Calculations on γ-GaSe (R3m) (+2% biaxial strain in the (0001) plane) with r²SCAN+D3(BJ) yield a calculated Eg of 0.93 eV. Experiment gives unstrained GaSe (R3m) a band gap of 2.0 eV.